DFT results

Crystal; Symmetry; System; Method; Remark; Result; experiment
WSeTe; P-3m1; sheet, 4-layer; LDA; -; ionization energy 4.29 eV; -
Nb2CN; P4/mmm; -; WC; doubtful; DOS within ~0.4 eV of EF 0.444 states/eV per atom; -
ordered Sn0.25Si0.5Ge0.25O2; P1; neutral oxygen vacancy (V_O) (site 2 of 8), calculated in a cell of 24 atoms; r2SCAN; -; greatest distance moved by any host atom 0.449 Å; -
Ga2GeSiO7; Cm; -; PBEsol; -; electron band mass 0.32 m_0; -
TlNaF2; R-3m; -; PBEsol; -; heat of formation -2.15 eV/atom; -
TiSi2TaC4; P3m1; neutral oxygen in an interstitial position (O_i), calculated in a cell of 32 atoms; PBE; -; DOS within ~0.4 eV of EF 0.172 states/eV per atom; -
ordered AlP0.75As0.25; Pm; -; PBEsol; -; "polycrystalline shear modulus in the Voigt-Reuss-Hill approximation 42.21 GPa; modulus of elasticity (Hill average) 108.3 GPa; isotropic Poisson ratio (VRH) 0.282; theoretical Vickers hardness (Hv, empirical model) 6.374 GPa"; -
beta-cobalt; -; -; revPBE; -; volume 11.2 Å³ per atom; volume 11.13 Å³/atom (diffraction)
Cu2ClI; Pmc21; -; PBE; -; "hole eff. mass (directional harmonic avg.) 0.634 m_0; polycrystalline shear modulus in the Voigt-Reuss-Hill approximation 12.27 GPa; modulus of elasticity (Hill average) 33.72 GPa"; -
(110)-oriented TiNbRu2 surface; P4/mmm; 4.3 Å thin film; r2SCAN; -; calculated E_gap 0.00 eV; -
Bi2O2Se; I4/mmm; (101) surface, 7.4 Å film; PBEsol; -; EA 3.08 eV; -
SnGeSSe; R3m; (11-20) surface, 4.0 Å film; PBEsol; -; ionization energy 4.86 eV; -
Sb2Se2Te; R3m; sheet, 3-layer; PBE+D3(BJ); doubtful; ionization energy 4.32 eV; -
(001)-oriented B1 aluminum arsenide surface; -; 13.1 Å thin film; PBEsol; -; workfunction 4.76 eV; -
FeCoPt; P3m1; -; CHGNet 0.3.0 (machine-learned potential); -; volume 12.9 Å³ per atom; -
InAlP2; Cm; (010) surface, 10.0 Å film; HSE06@PBE; -; EA 3.60 eV; -
LaRuSi; P4/nmm; Ge substituting for Si, 1 in 8; PBE; -; substitution energy 0.32 eV; -
Ga5Al3N3Sb4As; P3m1; -; PBE+D2; -; DOS within ~0.4 eV of EF 0.232 states/eV per atom; -
In; I4/mmm; -; PBE; -; volume 27.4 Å³ per atom; volume 26.02 Å³/atom (diffraction)
(0001)-oriented alpha-quartz silicon dioxide surface; P3221; 5.5 Å thin film; PBEsol; -; ionization energy 8.29 eV; SiO2 (amorphous): ionisation energy 9.4 eV
(110)-oriented ordered W0.6Mo0.4 surface; I4/mmm; 8.9 Å thin film; PBE; doubtful: it includes the strain energy of another functional's geometry; surface energy σ 3.23 J m-2; -
Nb; Im-3m; (111) surface, 5.7 Å film; optB88-vdW; -; DOS within ~0.2 eV of EF 0.822 states/eV per atom; -
GaAlNP; P3m1; -; PBE; -; lowest zone-center optical phonon frequency (negative if imaginary) 120.1 1/cm; -
TaWMo2; Fm-3m; neutral Mo-on-Ta antisite, 32-atom cell; PBEsol; -; DOS within ~0.4 eV of EF 0.487 states/eV per atom; -
tetragonal SrC2; I4/mmm; (110) surface, 8.7 Å film; r2SCAN; -; "avg. NN distance rNN 1.764 Å; slab thickness between the outermost nuclei 5.815 Å; closest atom–atom distance 1.255 Å"; -
HfZr2W3N6; P3; -; PBE; -; heat of formation -1.01 eV/atom; -
Ga3PSb2; P3m1; -; HSE06; doubtful: the step to a band edge, which was taken from another method's bands, may not hold here; calculated energy of the lowest unoccupied state relative to the highest occupied state 0.000 eV; -
Hf2SnS6; C2/m; sheet, 2 layers; r2SCAN+D3(BJ); -; "avg. NN distance rNN 2.521 Å; thickness between the outermost atoms 8.982 Å; mean spacing of neighbouring layers 5.950 Å"; -
(110)-oriented ordered Ge0.5Si0.5O2 surface; C2221; 10.0 Å thin film; HSE06@PBE; -; EA 3.73 eV; -
(110)-oriented CuInAl surface; Fmmm; 4.4 Å thin film; PBEsol; -; "avg. NN distance rNN 2.579 Å; slab thickness between the outermost nuclei 3.307 Å; closest atom–atom distance 2.482 Å"; -
In2GaAlSb4; R3m; -; PBE; -; lowest zone-center optical phonon frequency (negative if imaginary) 29.75 1/cm; -
(111)-oriented fcc gold surface; -; 16.5 Å thin film; r2SCAN+D3(BJ); -; DOS within ~0.2 eV of EF 0.282 states/eV per atom; -